At the DFT-r2SCAN level, YLa5Se4 (space group #87) shows a mean atomic volume of 29.9 Å³/atom.
According to MACE-MPA-0 (machine-learned potential), GaCu2AuLu4 (space group #166) has a mean atomic volume of 20.8 Å³/atom.
At the SevenNet-l3i5 (machine-learned potential) level, IrNi5 (space group P-62m) (at 4 GPa) shows a mean atomic volume of 11.3 Å³/atom.
At the DFT-PBEsol level, ScSi2 (space group Cmcm) shows a mean atomic volume of 16.2 Å³/atom. When ScSi2 (P6/mmm) is measured, the volume is 15.02 Å³/atom (diffraction).
At the DFT-PBEsol level, Rb2TeBr2Cl2I2 (space group #12) (-1.5% uniaxial strain along [010]) shows a mean atomic volume of 35.6 Å³/atom.
According to DFT-PBEsol, ScTi2VO6 (space group R3) (R3 order with 88% unlike pairs) (remark: doubtful) has a mean atomic volume of 10.4 Å³/atom.
According to DFT-PBEsol, ZnHg2Mg2Te5 (space group #119) (-1% biaxial strain in the (001) plane) has a mean atomic volume of 32.5 Å³/atom.
According to DFT-r2SCAN, In4N2PAs (space group #25) (at 4.5 GPa) has a mean atomic volume of 19.9 Å³/atom.
At the DFT-HSE06 level, Bi2Sr2O2Se3 (space group #12) (+3% biaxial strain in the (001) plane) shows a mean atomic volume of 25.9 Å³/atom. Measurements on unstrained Bi2Sr2O2Se3 (P21/c) find a volume of 24.33 Å³/atom (295 K, diffraction).
According to r2SCAN+rVV10, Ga3CoSc3Ge2 (space group #189) has a mean atomic volume of 16.5 Å³/atom.
According to DFT-r2SCAN, Al2PtRu (space group #47) (P4/mmm order with 33% unlike pairs) has a mean atomic volume of 13.7 Å³/atom.
At the rVV10 level, Al2PtW4Nb (space group #6) shows a mean atomic volume of 16.2 Å³/atom.
At the DFT-r2SCAN level, CoPbNaH6 (space group #216) shows a mean atomic volume of 10.4 Å³/atom.
According to DFT-HSE06, RuOsZr8 (space group #2) (+0.8% uniaxial strain along [001]) has a mean atomic volume of 20.8 Å³/atom.
According to MACE-MPA-0 (machine-learned potential), Hf4N3 (space group #166) (+3% biaxial strain in the (0001) plane) has a mean atomic volume of 13.8 Å³/atom.
At the DFT-PBEsol level, cubic perovskite NbBaO3 (space group #221) (+2% biaxial strain in the (110) plane) shows a mean atomic volume of 13.8 Å³/atom. In the lab, unstrained NbBaO3 (Pm-3m) shows a volume of 13.18 Å³/atom (diffraction).